First-principles data

* tungsten(IV) selenide (WSe₂) in #31, 8 GPa: rev-vdW-DF2 volume per atom 19 Å³/atom; vs experiment: WSe2 (P63/mmc) at ambient pressure: volume 20.26 Å³/atom (diffraction)
* Hf₂Zr₂C₃O in #166, 15 GPa: HISS+SOC calculated electronic band gap 0.0 eV